Simulation summary

Measurements on unstrained AgCl (Fm-3m) find a volume of 21.33 Å³/atom (diffraction). B1 AgCl ((110) in-plane biaxial strain of -3%) was studied in GFN1-xTB (tight binding), where its mean atomic volume equals 21.4 Å^3/atom.

Within rev-vdW-DF2, NbReS2Te2 in P-6m2 is found to have a mean atomic volume of 22.0 Å^3/atom.

Within SCAN, CdHgSSe in R3m is found to have a mean atomic volume of 27.1 Å^3/atom.

As measured, unstrained Ga (Cmce) has a volume of 19.59 Å³/atom (diffraction). Within MACE-MPA-0 (machine-learned potential), Ga-I (-1.6% axial strain in the [010] direction) is found to have a mean atomic volume of 20.2 Å^3/atom.

Ba$_{2}$GaTaO$_{6}$ in P4/mmm ((100) in-plane biaxial strain of +2.4%) was studied in PBEsol, where its mean atomic volume equals 13.5 Å^3/atom.

Measurements on IrSn4 (I41/acd) find a volume of 22.66 Å³/atom (diffraction). PtSn4-type IrSn$_{4}$ was studied in PBE, where its mean atomic volume equals 23.9 Å^3/atom.

Hf$_{2}$Zr$_{2}$TiN$_{5}$ in R$\bar{3}$m ((0001) in-plane biaxial strain of +1%) was studied in PBE, where its mean atomic volume equals 11.6 Å^3/atom.

Within LDA, PbGe$_{2}$C in P3m1 (pressurized to 0.5 GPa) is found to have a mean atomic volume of 18.5 Å^3/atom.

perovskite KNiF$_{3}$ was studied in r²SCAN, where its mean atomic volume equals 12.7 Å^3/atom.

Within MACE-MPA-0 (machine-learned potential), PbSnCl$_{4}$ in R$\bar{3}$m ((11$\bar{2}$0) in-plane biaxial strain of -3.6%) is found to have a mean atomic volume of 28.0 Å^3/atom.

Within LDA, CuSnO2 in P4mm (-1.5% uniaxial strain along [100]) is found to have a mean atomic volume of 14.6 Å^3/atom.

CdZn$_{3}$O$_{4}$ in P3m1 was studied in WC, where its mean atomic volume equals 12.8 Å^3/atom.

Ca$_{2}$Al$_{3}$As$_{3}$ in P4mm was studied in SevenNet-0 (machine-learned potential), where its mean atomic volume equals 21.2 Å^3/atom.

When unstrained VCoSi (Pnma) is measured, the volume is 12.23 Å³/atom (293 K, diffraction). Within PBEsol, VCoSi in Pnma (+1.5% biaxial strain in the (001) plane) is found to have a mean atomic volume of 11.9 Å^3/atom.

Experimentally, MgSiO3 (Pbca) at ambient pressure has a volume of 10.42 Å³/atom (diffraction). Within MACE-MPA-0 (machine-learned potential), MgSiO$_{3}$ in Cm (pressurized to 10 GPa) is found to have a mean atomic volume of 9.4 Å^3/atom.

RuIrO$_{4}$ in P2$_{1}$/c was studied in r²SCAN, where its mean atomic volume equals 9.6 Å^3/atom.

As measured, RbAgO (I4/mmm) has a volume of 23.74 Å³/atom (diffraction). RbAgO in I4/mmm was studied in PET-OMAD-S (machine-learned potential), where its mean atomic volume equals 23.9 Å^3/atom.

Experiment gives unstrained Mg2SiO4 (Pnma) a volume of 10.34 Å³/atom (296 K, diffraction). Within PBEsol, forsterite (Mg$_{2}$SiO$_{4}$) (-3% axial strain in the [100] direction) is found to have a mean atomic volume of 10.2 Å^3/atom.

Sr2Hg4CdIn in R-3m (+0.8% uniaxial strain along [1-100]) was studied in PBEsol, where its mean atomic volume equals 25.4 Å^3/atom.

Measurements on TaVO5 (Pnma) find a volume of 16.19 Å³/atom (diffraction). TaVO$_{5}$ in Pm was studied in PBE, where its mean atomic volume equals 12.9 Å^3/atom.

TaNbO$_{4}$ in Cmmm (pressurized to 2.5 GPa) was studied in MACE-MPA-0 (machine-learned potential), where its mean atomic volume equals 12.0 Å^3/atom.

BAl$_{2}$Sb$_{2}$As in P3m1 was studied in PBEsol, where its mean atomic volume equals 24.0 Å^3/atom.

Ga$_{4}$Te$_{2}$SeS in P3m1 (P3m1 ordering, 0% unlike pairs) was studied in LDA, where its mean atomic volume equals 25.4 Å^3/atom.

Within SevenNet-0 (machine-learned potential), NaZn$_{2}$ in P6/mmm (pressurized to 4 GPa) is found to have a mean atomic volume of 17.6 Å^3/atom.